| Formula | Symmetry | Case | Method | Result | measured |
|---|---|---|---|---|---|
| ordered Ba0.5Sr0.5C2 | P-1, triclinic | - | optB88-vdW | mean electron effective mass 0.54 electron masses | - |
| InAl2BN4 | P-42m | +1% biaxial strain in the (001) plane | CHGNet 0.3.0 (machine-learned potential) | volume 10.5 Å³ per atom | - |
| KLaS2 | R-3m | -1.5% uniaxial strain along [1-100] | revTPSS | energy relative to the unstrained cell 1.388 meV/atom; uniaxial stress, positive in tension -0.974 GPa | - |
| YCo3B2 | P6/mmm | at 5 GPa | r²SCAN | volume 10.4 Å³ per atom | YCo3B2 (P6/mmm) at ambient pressure: volume 11.18 Å³/atom (diffraction) |